## GaAl$_2$N$_3$ [P3m1]
PBE+D3 results
calculated lowest direct bandgap: 2.901 eV
expt.: GaAl2N3 (alloy, P63mc): band gap 4.87 eV (film, optical transmittance and reflectance)

## SiO$_2$ (silicon(IV) oxide) [Pna2$_1$]
PBE+D3(BJ) results
calculated lowest direct bandgap: 5.637 eV
expt.: SiO2 (P42/mnm): optical gap 8.75 eV (single crystal, 290 K, optical absorption threshold)

## Bi2S3, sheet, +3.6% biaxial strain in its plane
HSE06@PBE results
calculated lowest direct bandgap: 1.966 eV

## ordered Hf$_{0.8}$Ti$_{0.2}$O$_2$ [C2/m], on the lattice of Hf4ZrO10
r²SCAN results
calculated lowest direct bandgap: 2.216 eV

## SnPtS$_4$, two-dimensional structure, on the lattice of SnPtSe4
GGA-PBEsol results
calculated lowest direct bandgap: 1.649 eV

## Al$_3$AsSb$_2$ [P3m1], +3% biaxial strain in the (11-20) plane, other dimensions held
r²SCAN results
calculated lowest direct bandgap: 0.416 eV

## RbZnCO3F [P-6m2], on the lattice of KZnCO3F
GW (G0W0 from PBE) results
calculated lowest direct bandgap: 3.481 eV

## ordered PbHf$_{0.5}$Ti$_{0.5}$O$_3$ [Pmm2]
r²SCAN results
calculated lowest direct bandgap: 2.745 eV

## Mg$_3$Hg$_3$Se$_5$S [Cm], +1.5% biaxial strain in the (001) plane
HSE06@PBE results
calculated lowest direct bandgap: 1.057 eV

## ordered W$_{0.75}$Mo$_{0.25}$O$_3$ [P4/mmm], at 9 GPa
GGA-PBE results
calculated lowest direct bandgap: 0.386 eV

## β-trigermanium tetranitride, +3% uniaxial strain along [0001], other dimensions held
PBEsol0 results
calculated lowest direct bandgap: 3.937 eV

## SnTe [Pnma]
rev-vdW-DF2 results
remark: doubtful: the gap is so narrow that the bands may be crossed or inverted
calculated lowest direct bandgap: 0.508 eV
expt.: SnTe (rock salt, Fm-3m): band gap 0.18 eV

## ordered Cd$_{0.5}$Zn$_{0.5}$S$_{0.5}$Se$_{0.5}$ [Pmm2], -1.6% uniaxial strain along [001]
GGA-PBE results
calculated lowest direct bandgap: 0.918 eV
expt.: Cd0.5Zn0.5S0.5Se0.5 (wurtzite, P63mc): band gap 2.43 eV (film, 300 K, optical transmission)

## Lu4S5O [Cm]
HSE06@PBE results
calculated lowest direct bandgap: 3.320 eV

## SnGeSiO6 [P2]
r2SCAN0 results
calculated lowest direct bandgap: 5.657 eV

## HfZrSe4 [P21/m], -3% uniaxial strain along [100], other dimensions held
GLLB-SC results
calculated lowest direct bandgap: 1.468 eV

## LuTaO$_4$ (lutetium orthotantalate) [P$\bar{4}$m2]
PBE0@PBE results
calculated lowest direct bandgap: 5.917 eV

## AlGaN2 [P3m1]
HSEsol results
calculated lowest direct bandgap: 4.183 eV

## SnS$_2$ (stannic sulfide) [I$\bar{4}$2d]
PBE0 results
calculated lowest direct bandgap: 3.349 eV
expt.: SnS2 (P-3m1): smallest direct gap 2.88 eV (optical measurement)

## Pb2SnSeTe2 [P-3m1]
GGA-PBEsol results
calculated lowest direct bandgap: 0.343 eV

## ZrSn3Se8 [P-3m1]
HSE06 results
calculated lowest direct bandgap: 1.387 eV

## SnGe$_2$O$_6$ [C222]
HSE03 results
calculated lowest direct bandgap: 4.118 eV

## Si (elemental silicon)
HSE06@PBE results
calculated lowest direct bandgap: 3.299 eV
expt.: smallest direct gap 3.4 eV (300 K)

## ordered Hf$_{1.5}$Ti$_{1.5}$N$_2$O$_3$ [Cm], -1.2% biaxial strain in the (001) plane
r²SCAN results
calculated lowest direct bandgap: 2.436 eV